First-principles data

At the DFT (r2SCAN) level, Cd substituting for Hg (site 2 of 3) in MgHg3Te4 (R3m) (16.7% Cd) shows a lattice constant a of 4.636 Å, a lattice constant c of 45.18 Å, a mean distance from the doped site to its 4 nearest neighbours of 2.840 Å and a change in volume per atom of -0.089 %.

At the hybrid DFT (HSE06) level, substitutional S on the Po site (SPo) in FrLiZnPo₂ (I4̄m2, No. 119) (1 of 10 replaced) shows a lattice constant a of 4.584 Å, a lattice constant c of 16.21 Å, a mean distance from the doped site to its 4 nearest neighbours of 2.421 Å and a change in volume per atom of -2.506 %.

At the DFT (r2SCAN) level, substitutional Ga on the In site (GaIn) (site 1 of 4) in In₂AlAs₃ (P1, No. 1) (1 of 12 replaced) shows a lattice constant a of 4.194 Å, a lattice constant b of 8.392 Å, a lattice constant c of 9.393 Å, a mean distance from the doped site to its 4 nearest neighbours of 2.468 Å and a change in volume per atom of -1.247 %.

At the DFT (r2SCAN) level, Cr3Co5 (Cmmm) (remark: doubtful) shows a lattice constant a of 7.010 Å, a lattice constant b of 7.460 Å, a lattice constant c of 3.554 Å, a density of 8.052 g/cm³, a mean distance to the nearest neighbour of 2.489 Å and a mean distance from Cr to its 12 nearest neighbours of 2.550 Å.

At the DFT (PBEsol) level, a slab cut parallel to the (110) plane of Yb₂Si₂O₇ (ytterbium disilicate) (thickness ≈ 11 Å) shows a lattice constant a of 4.758 Å, a lattice constant b of 5.585 Å, a mean distance to the nearest neighbour of 1.732 Å and a height between the outermost atoms of 9.585 Å.

According to DFT (r2SCAN), Na₂BaSiSe₄ (I4̄2m, No. 121) has a lattice constant a of 7.427 Å and a lattice constant c of 8.161 Å.

According to DFT (r2SCAN), Hf2CoGe2 (P4/mbm) has a lattice constant a of 6.234 Å, a lattice constant c of 4.185 Å, a density of 11.46 g/cm³, a mean distance to the nearest neighbour of 2.509 Å and a shortest distance between two atoms of 2.401 Å.

According to DFT (r2SCAN), Ba3Sn2 (P43212) has a lattice constant a of 6.667 Å, a lattice constant c of 18.06 Å, a density of 5.375 g/cm³, a mean distance to the nearest neighbour of 3.336 Å and a shortest distance between two atoms of 2.975 Å.

According to hybrid DFT (HSE06), Mg₅SbZn₃S₉ (P1, No. 1) (well-separated dopants) has a lattice constant a of 8.857 Å, a lattice constant b of 8.870 Å, a lattice constant c of 11.26 Å and a shortest distance between the two Sb atoms of 5.274 Å.

According to r2SCAN+D3(BJ), InGaSeTe (P63mc) has a lattice constant a of 4.046 Å and a lattice constant c of 17.07 Å.

According to DFT (r2SCAN), In₂GaP₂As (Cm, No. 8) has a lattice constant a of 17.96 Å, a lattice constant b of 4.112 Å and a lattice constant c of 8.241 Å.

At the DFT (r2SCAN) level, substitutional Zr on the Hf site (Zr(Hf)) (next to 6 N) in Hf₂VCN₂ (P3m1, No. 156) (1 of 8 replaced) (remark: doubtful: the cells may differ in a second way, such as a distortion that only some of them made, so their differences needn't come from the stated change) shows a lattice constant a of 3.169 Å, a lattice constant c of 7.556 Å, a mean distance from the doped site to its 6 nearest neighbours of 2.243 Å and a change in volume per atom of 0.178 %.

At the DFT (PBEsol) level, substitutional Cu on the Co site (CuCo) (site 1 of 5) in Ru₄IrCo₅ (P3m1, No. 156) (dopant: Cu, 5%) shows a lattice constant a of 2.630 Å, a lattice constant c of 20.36 Å, a mean distance from the doped site to its 12 nearest neighbours of 2.573 Å and a change in volume per atom of 0.266 %.

According to hybrid DFT (HSE06), substitutional Ge on the O site (GeO) in rhombohedral barium titanate (1 of 21 replaced) has a lattice constant a of 5.828 Å, a lattice constant c of 7.156 Å, a mean distance from the doped site to its 2 nearest neighbours of 2.448 Å and a change in volume per atom of 7.197 %.

According to hybrid DFT (HSE06), substitutional Rh on the Mg site (RhMg) in zinc-blende magnesium selenide (dopant: Rh, 6.25%) has a lattice constant a of 5.946 Å, a mean distance from the doped site to its 4 nearest neighbours of 2.538 Å and a change in volume per atom of -0.358 %.

At the DFT (r2SCAN) level, NaInSe₂ (R3̄m, No. 166) shows a lattice constant a of 3.996 Å and a lattice constant c of 20.85 Å. Experimentally, it has a = 3.972, c = 20.89 Å (powder, X-ray diffraction).

According to DFT (r2SCAN), substitutional Cr on the Al site (CrAl) in Zr₃AlC₂ MAX phase (P6₃/mmc, No. 194) (1 of 6 replaced) has a lattice constant a of 3.334 Å, a lattice constant c of 19.98 Å, a mean distance from the doped site to its 12 nearest neighbours of 3.217 Å and a change in volume per atom of 0.179 %.

According to DFT (r2SCAN), substitutional Zn on the Cu site (ZnCu) in La₂AuCu₂ (P4/mbm, No. 127) (1 of 12 replaced) has a lattice constant a of 7.569 Å, a lattice constant c of 3.997 Å, a mean distance from the doped site to its nearest neighbour of 2.490 Å and a change in volume per atom of 0.531 %.

At the DFT (r2SCAN) level, substitutional O on the N site (ON) in Ca₂RhPdN (P4/mmm, No. 123) (1 of 6 replaced) shows a lattice constant a of 4.934 Å, a lattice constant c of 3.775 Å, a mean distance from the doped site to its 2 nearest neighbours of 1.999 Å and a change in volume per atom of -0.394 %.

According to hybrid DFT (HSE06), GaAlO3 (Cm) has a lattice constant a of 15.94 Å, a lattice constant b of 3.066 Å and a lattice constant c of 6.123 Å.

According to DFT (r2SCAN), Y₃Sc₃In₂N₈ (Pm, No. 6) has a lattice constant a of 6.609 Å, a lattice constant b of 3.325 Å and a lattice constant c of 9.974 Å.

According to r2SCAN+D3(BJ), TaW₃Se₈ (Pmm2, No. 25) has a lattice constant a of 3.339 Å, a lattice constant b of 12.96 Å and a lattice constant c of 5.786 Å.

At the DFT (r2SCAN) level, substitutional Li on the Ag site (LiAg) in Ca₂Ag (I4/mmm, No. 139) (1 of 9 replaced) shows a lattice constant a of 3.731 Å, a lattice constant c of 13.43 Å, a mean distance from the doped site to its 8 nearest neighbours of 3.281 Å and a change in volume per atom of 1.255 %.

According to DFT (r2SCAN), substitutional Zn on the In site (ZnIn) in MgSc₂In (P4/mmm, No. 123) (1 of 8 replaced) has a lattice constant a of 4.591 Å, a lattice constant c of 4.216 Å, a mean distance from the doped site to its 12 nearest neighbours of 3.115 Å and a change in volume per atom of -1.031 %.